Calculated properties

SrPbHf₂O₆ (#38), -2.4% strain applied along the [010] axis by GGA-PBEsol => largest O–ligand distance in the first coordination shell 2.160 Å, strain averaged over the two transverse directions 0.513 %
PbSi4C5 (P3m1) by PET-OMAD-S (machine-learned potential) => V/N 11.7 Å³/atom
Al₂AsSb (#160), +1% strain applied along the [11-20] axis by SevenNet-0 (machine-learned potential) (remark: without LO-TO splitting) => maximum zone-center phonon frequency (no LO-TO splitting) 312 cm⁻¹
tetragonal lanthanum orthovanadate (#141) by PET-OMat-S (machine-learned potential) => V/N 15.6 Å³/atom [experimental value: LaVO4 (P21/c): volume = 13.90 Å³/atom (293 K, diffraction)]
Zn₂SeTe (#156) by WC => V/N 25.1 Å³/atom
In₃GaTe₂Se₂ (#5), ε_biax = +2.25% in the (010) plane by GGA-PBEsol => largest Ga–ligand distance in the first coordination shell 2.661 Å, strain along the (010) plane normal -1.595 %
Ga₂NP (#164), with the lattice vectors of Al₂NP by rev-vdW-DF2 => average nearest-neighbor distance 2.220 Å, average distance from the Ga site to its 3 nearest neighbors 2.125 Å
full-Heusler NbFe₂Al, biaxially strained by +1.5% in the (001) plane, cell otherwise fixed by GGA-PBEsol (remark: without LO-TO splitting) => maximum zone-center phonon frequency (no LO-TO splitting) 338 cm⁻¹
Hg₂Zn₂S₃Se (#156) by GGA-PBEsol => mass density 6.363 g/cm^3, average nearest-neighbor distance 2.406 Å, a 4.008 Å, average distance from the Hg site to its 4 nearest neighbors 2.535 Å
CsCl-type LaAg by r²SCAN => density of states within about 0.2 eV of the Fermi energy 0.837 states/eV per atom, mean magnitude of the group velocity on the Fermi surface 5.341 10⁵ m/s
Ga4Se3Te3, sheet by r²SCAN (remark: doubtful) => electron affinity χ 4.37 eV
dicalcium lead tetraoxide (Ca₂PbO₄) (#55) by HSE06@PBE => theoretical minimum direct band gap 2.992 eV
Sr₂TiMoO₆ (#87), -1.5% strain applied along the [100] axis by GGA-PBE (remark: doubtful) => total magnetic moment per atom 0.03 μB/atom
ZnCuO₂ (#123), with the lattice vectors of ZnCdO₂ by GGA-PBE => DOS(EF) 0.456 states/eV per atom, mean magnitude of the group velocity on the Fermi surface 3.976 10⁵ m/s, highest spin moment of any atom 0.000 μB
HfZr₂SiO₈ (#21) by GGA-PBE (remark: doubtful) => harmonic mean of the directional hole effective masses 3.360 m_0
Rb₄ZrSe₄ (#215), ε_biax = +1% in the (110) plane by PET-OMat-S (machine-learned potential) => V/N 39.9 Å³/atom
Cr₂SbTe₂ (#194) by LDA (remark: doubtful: it includes the strain energy of another functional's geometry) => formation energy 0.08 eV per atom
Mg₃NH₃ (#221) by PET-OMat-S (machine-learned potential) => Hill shear modulus 66.32 GPa, Young's modulus E in the Hill approximation 156.0 GPa, second-order elastic constant C11 162.5 GPa, second-order elastic constant C12 39.25 GPa, second-order elastic constant C44 69.64 GPa
β-titanium(III) bromide, biaxially strained by +3.6% in the (0001) plane, cell otherwise fixed by LDA (remark: doubtful) => density of states within about 0.2 eV of the Fermi energy 0.608 states/eV per atom, spin polarization ratio near the Fermi energy 44.46 %
gallium mononitride (GaN), ε_biax = +3% in the (0001) plane by GGA-PBEsol => V/N 11.9 Å³/atom [experimental value: unstrained GaN (P63mc): volume = 11.52 Å³/atom (diffraction)]
elemental bismuth (Bi), freestanding sheet by PET-OMat-S (machine-learned potential) => average two-dimensional elastic modulus E2D 22.00 N/m
SnSi₇ (#215), ε_biax = -1% in the (001) plane by LDA (remark: doubtful: the gap is so narrow that the bands may be crossed or inverted) => theoretical minimum direct band gap 0.075 eV
MnAu (#12) by rSCAN => density of states within about 0.4 eV of the Fermi energy 0.487 states/eV per atom, highest spin moment of any atom 3.987 μB [experimental value: MnAu (distorted CsCl type, P4/mmm): ordered moment = 3.5 μB (for Mn)]
W₂GeSi₃ (#38), ε_biax = -1.5% in the (100) plane by GGA-PBEsol => a 4.588 Å, lattice parameter b 4.498 Å, lattice parameter c 7.786 Å, mass density 10.84 g/cm^3, average nearest-neighbor distance 2.576 Å, shortest W nearest-neighbour distance 2.573 Å